compound & symmetry & system & method & remark & result & measured \\
\hline
InSnBi & F$\bar{4}$3m, cubic & constrained to the AgSnBi lattice & sX-LDA & - & calculated bandgap energy 0.0 eV & - \\
BaSrZn$_2$SiGa & P3m1, trigonal & - & DFT (r2SCAN) & - & ρ 4.785 g/cm3; mean nearest-neighbor separation 2.807 angstrom; cell length a 4.332 angstrom; c-axis lattice parameter 9.686 angstrom; average Ga-site bond length (3 nearest neighbors) 2.501 angstrom & - \\
Zn$_3$InAlS$_6$ & R3m, rhombohedral & constrained to the Zn$_3$GaAlS$_6$ lattice & rVV10 & - & wavenumber of the lowest-lying optical phonon at the Brillouin zone centre (negative if imaginary) 30.78 cm^-1 & - \\
RhPb$_2$ & Fm$\bar{3}$m, cubic & - & PET-OMAD-S (machine-learned potential) & - & volume per atom 23 Å^3/atom & RhPb2 (I4/mcm): volume = 21.64 Å³/atom (diffraction) \\
LaAg2Sn2 & I4/mmm & - & SevenNet-l3i5 (machine-learned potential) & without LO-TO splitting & highest optical phonon frequency at Γ 181 cm^-1 & - \\
TaTiW$_2$ & P2/m, monoclinic & - & DFT (PBEsol) & - & density of states within about 0.2 eV of the Fermi energy 1.123 states/eV per atom; avg. Fermi velocity v$_F$ 3.917 10⁵ m/s; Hill shear modulus 75.87 GPa; Young's modulus (Voigt–Reuss–Hill average) 205.5 GPa; intraband plasma frequency ω$_p$ (isotropic average) 6.597 eV; ρ$_{0λ}$ averaged over transport directions 6.145 10⁻¹⁶ Ω m² & - \\
Ra$_4$SrO$_5$ & I4/m, tetragonal & - & SOGGA & - & hole effective mass m$_h$* harmonically averaged over directions 0.908 m0 & - \\
CaZn$_7$O$_8$ & P3m1, trigonal & ε$_{biax}$ = +1.5% in the (10$\bar{1}$0) plane & PBE0 & - & calculated minimum direct band gap 3.421 eV & - \\